Ba5In4Te4S7 (Imm2): calculated and measured properties

Volume
- expt.: 31.43 Å³/atom (293 K, diffraction)
- calculated, HSEsol: 30.89 Å³/atom
- calculated, LDA: 29.69 Å³/atom
- calculated, SCAN: 32.13 Å³/atom
- calculated, PBE: 32.78 Å³/atom
- calculated, MACE-MPA-0+D3(BJ) (machine-learned potential): 31.47 Å³/atom
- calculated, r²SCAN: 32.35 Å³/atom
- calculated, r²SCAN+rVV10: 31.6 Å³/atom
- calculated, r²SCANh: 32.23 Å³/atom
- calculated, PBE+D3: 31.16 Å³/atom
- calculated, HSE06: 32.25 Å³/atom
- calculated, revTPSS: 31.84 Å³/atom
- calculated, PBEsol: 30.76 Å³/atom
- calculated, vdW-DF3-opt2: 31.31 Å³/atom
- calculated, PBE0: 32.19 Å³/atom

Band gap
- expt.: 2.13 eV (optical absorption edge)
- calculated, MS2: 1.56 eV
- calculated, r²SCAN: 1.67 eV
- calculated, PBE: 1.23 eV
- calculated, GLLB-SC, on the r²SCAN+rVV10 structure: 2.35 eV
- calculated, BEEF-vdW: 1.23 eV
- calculated, AM05: 1.25 eV
- calculated, PBEsol: 1.21 eV
- calculated, vdW-DF2: 0.94 eV
- calculated, LAK: 1.81 eV
- calculated, LDA: 1.20 eV
- calculated, PBE0: 2.73 eV
- calculated, HLE17, on the r²SCAN+rVV10 structure: 1.67 eV
- calculated, mTASK, on the r²SCAN+rVV10 structure: 2.63 eV
- calculated, vdW-DF-cx: 1.20 eV